Calculations on PdPt₃Ge₄ (Pm) with PBE yield a DOS within ~0.2 eV of E_F of 0.275 states/eV per atom.
Calculations on rock-salt BaO (Fm-3m) with rigid-ion Morse (force field) (remark: without LO-TO splitting) yield a highest Γ-point phonon frequency of 273 1/cm. In the lab, it shows a highest zone-centre phonon of 146 cm⁻¹ (infrared TO mode).